rhombohedral ordered Na0.5Li0.5NbO3 (R3, rhombohedral), 2 + 2 superlattice by PBE => atomic volume 11.7 Å3/atom
monoclinic BAlSbAs (Pc, monoclinic), 2 + 2 superlattice by PET-OMat-S (machine-learned potential) => atomic volume 21.2 Å3/atom
hexagonal LaYBr3Cl3 (P-6, hexagonal), 1 + 1 superlattice by PBEsol => atomic volume 26.3 Å3/atom
PdPtBiSn (P-6m2), 2 + 2 superlattice by PBE => atomic volume 22.1 Å3/atom
TiGaAl2Sb4 (P-4m2) by PBE => atomic volume 30.7 Å3/atom
orthorhombic ordered Cd0.5Hg0.5As2 (P2221, orthorhombic), 2 + 2 superlattice by PBEsol => atomic volume 25.0 Å3/atom
hexagonal Pd2BiSn (P-6m2, hexagonal) by PBE => atomic volume 22.0 Å3/atom
rhombohedral PbSnSTe (R3m, rhombohedral) by MACE-MPA-0 (machine-learned potential) => atomic volume 30.6 Å3/atom
tetragonal ordered ZnTe0.25Se0.25S0.5 (P-4m2, tetragonal), 3 + 3 superlattice by PET-OMAD-S+D3(BJ) (machine-learned potential) => atomic volume 21.3 Å3/atom
aluminum arsenide (AlAs) by PBEsol => atomic volume 23.0 Å3/atom [measured: volume = 22.67 Å³/atom (diffraction)]
cubic TiWCo4 (F-43m, cubic) by PBE => atomic volume 12.1 Å3/atom
body-centered cubic tantalum by PBE => atomic volume 18.3 Å3/atom [measured: volume = 18.06 Å³/atom (diffraction)]
rock-salt MgS (Fm-3m) by PBEsol => atomic volume 17.4 Å3/atom [measured: volume = 17.61 Å³/atom (diffraction)]
Si6GeCSn4 (Pmn21), 2 + 2 superlattice by PBEsol => atomic volume 22.5 Å3/atom
Pb2Sn2SeSTe2 (P4/mmm), 2 + 2 superlattice by PET-MAD-S 1.6 (machine-learned potential) => atomic volume 30.8 Å3/atom
trigonal yttrium scandate (YScO3) (P-3m1, trigonal), 2 + 2 superlattice by PBEsol => atomic volume 12.0 Å3/atom
TaNbAsP (Imm2), 1 + 1 superlattice by rSCAN => atomic volume 16.6 Å3/atom
monoclinic NaAsSe2 (Cm, monoclinic) by PBEsol => atomic volume 24.2 Å3/atom [measured: NaAsSe2 (Pc): volume = 25.47 Å³/atom (100 K, diffraction)]
monoclinic BaAsBr (Cc, monoclinic) by SevenNet-l3i5 (machine-learned potential) => atomic volume 34.3 Å3/atom
monoclinic Zr2CN (C2/m, monoclinic) by PBE => atomic volume 12.6 Å3/atom
Mg2ZnCuO4 (P-6m2), 2 + 2 superlattice by PBEsol => atomic volume 11.0 Å3/atom
cubic Li2AgSb (F-43m, cubic) by r2SCAN => atomic volume 18.1 Å3/atom [measured: volume = 17.83 Å³/atom (diffraction)]
orthorhombic TiPtSi2 (Pmn21, orthorhombic) by optB88-vdW => atomic volume 15.7 Å3/atom
orthorhombic ordered LaPtSi0.5Ge0.5 (Pmm2, orthorhombic), 2 + 2 superlattice by PET-OMat-S (machine-learned potential) => atomic volume 22.9 Å3/atom